With HSE06 hybrid DFT, we obtain for monoclinic Y2BaSi3O10 in #11 a computed Eg^dir of 6.69 eV, a mass density of 4.26 g/cm³ and an energy above the lowest-energy combination of other phases of -5 meV atom⁻¹. Calculations on tetragonal PbSrSe2 in #141 with HSE06 hybrid DFT yield a computed Eg^dir of 2.04 eV and a computed energy gap including spin-orbit interaction of 1.37 eV. Calculations on CaCoTi2O6 in P42/nmc with HSE06 hybrid DFT yield a computed Eg^dir of 3.14 eV, a mass density of 4.63 g/cm³ and an energy above the lowest-energy combination of other phases of 32 meV atom⁻¹. Calculations on cubic antiperovskite Li3SeF with HSE06 hybrid DFT yield a computed Eg^dir of 5.13 eV, a mass density of 3.18 g/cm³ and an energy above the lowest-energy combination of other phases of 59 meV atom⁻¹. With HSE06 hybrid DFT, we obtain for orthorhombic InNa3As2 in #72 a computed Eg^dir of 1.05 eV. With HSE06 hybrid DFT, we obtain for Sc2PtAuSnSb in Pmm2 a computed Eg^dir of 0.49 eV and a mass density of 9.13 g/cm³. Calculations on hexagonal ZnTe in #186 with HSE06+D3 yield a computed Eg^dir of 2.45 eV, a mass density of 5.81 g/cm³ and an energy above the lowest-energy combination of other phases of 7 meV atom⁻¹. As measured, ZnTe (P63mc) has a band gap of 2.3 eV (nanostructure, micro-photoluminescence of single nanowires at room temperature). As measured, ZnTe (sphalerite, F-43m) has a density of 5645 kg/m³. With HSE06 hybrid DFT, we obtain for rhombohedral W6BeO12 in #146 a computed Eg^dir of 2.92 eV. Calculations on rhombohedral ScYO3 in #148 with HSE06+D3 yield a computed Eg^dir of 6.42 eV, a mass density of 4.77 g/cm³ and an energy above the lowest-energy combination of other phases of 58 meV atom⁻¹. Experiment gives ScYO3 (perovskite, Pnma) a density of 4.931 g/cm³ (from unit-cell volume). With HSE06 hybrid DFT, we obtain for Bi3AsTe3 in P21/m a computed Eg^dir of 0.50 eV. With r2SCAN+U, we obtain for triclinic Mo2Er2O7 in #1 (remark: 4f levels left out) a computed Eg^dir of 1.48 eV and a computed energy gap including spin-orbit interaction of 1.38 eV. With HSE06 hybrid DFT, we obtain for MgCoCrS4 in Imma a computed Eg^dir of 1.99 eV.